Compound, Symmetry, Case, Method, Result, experiment
AgBaP, "P6₃/mmc, #194", -, hybrid DFT (HSE06), magnetic moment 0.0 μB per atom, -
Co4ZnAl3, Im-3m, -, DFT (r2SCAN), density 7.03 g/cm³; energy above competing phases 45 meV/atom; cohesive energy 4.26 eV/atom; states at Fermi level 0.25 per eV per atom, -
VTiN₂, "I4₁/amd, #141", -, DFT (r2SCAN), shear modulus 184 GPa; Young's modulus 453 GPa, -
SrNa₂P₄O₁₂, "C2, #5", -, DFT-PBEsol, magnetic moment 0.0 μB per atom, -
AuScGe, "P6̄m2, #187", -, DFT (r2SCAN), formation energy -0.8 eV per atom, -
Fe(OH)2Cl, P-421m, -, DFT (r2SCAN), density 2.63 g/cm³; cohesive energy 3.91 eV/atom, -
Ni₄MgLiGe₂, "P4/mmm, #123", -, DFT (r2SCAN), bulk modulus 145 GPa, -
CrRbICl₂, "P4₂/mcm, #132", -, r2SCAN+U, largest altermagnetic splitting 0.55 eV; mean altermagnetic splitting 0.140 eV; lead of the best altermagnetic order over the best other 10.7 meV per magnetic atom, -
TaBaO₂F₃, "P2₁, #4", -, r2SCAN+rVV10, magnetic moment 0.0 μB per atom, -
TiZrGe, "P4/nmm, #129", -, DFT (r2SCAN), largest atomic moment 0.76 μB; magnetisation 0.19 T; size of the spin polarisation at Fermi level 12 %; lead of parallel spins over the best other order 1.4 meV per magnetic atom, -
IrScS₃, "Pnma, #62", -, r2SCAN+rVV10, magnetic moment 0.0 μB per atom, -
Ni₂La₂O₅, "Pbam, #55", -, r2SCAN+U, volume 13 Å³ per atom, -
Cs2BiInCl6, Fm-3m, -, DFT (r2SCAN), formation energy -1.6 eV per atom, -
PdHgI₃, "P1̄, #2", -, vdW-DF3-opt2, formation energy -0.2 eV per atom, -
BePtTe3, R-3, -, r2SCAN+rVV10, volume 26 Å³ per atom, -
RbTl3Br4, Pm-3m, no spin, r2SCAN+rVV10, volume 37 Å³ per atom, -
Zn₃Sc, "P6₃/mmc, #194", -, the RPA on formation and cohesion (on PBEsol's orbitals), cohesive energy by the RPA 2.03 eV per atom; formation energy by the RPA -0.31 eV per atom, -
Bi₃Au₃BaK₂, "P6₃/mcm, #193", -, DFT (r2SCAN), formation energy -0.5 eV per atom, -
Zr₃Se₂Br₆, "P3̄m1, #164", -, r2SCAN+rVV10, computed band gap 0.0 eV, -
NiBaH₃, "P6₃/mmc, #194", -, DFT (r2SCAN), density 5.26 g/cm³; energy above competing phases 46 meV/atom; cohesive energy 3.16 eV/atom; states at Fermi level 0.30 per eV per atom, -
TiSrO₃, "R3̄c, #167", -, hybrid DFT (HSE06), formation energy -3.3 eV per atom, "TiSrO3 (Pm-3m): formation enthalpy = -1671 kJ/mol (298 K, Kubaschewski's thermochemical tables)"
Fe₂MnS₄, "Pc, #7", -, DFT (r2SCAN), volume 21 Å³ per atom, -
P₃F₇O₂, "P1, #1", -, hybrid DFT (HSE06), computed least direct gap 6.90 eV, -
scheelite-type KIO₄, -, -, DFT (r2SCAN), density 3.71 g/cm³; energy above competing phases 68 meV/atom, "density = 3.618 g/cm³ (tetragonal, 288 K)"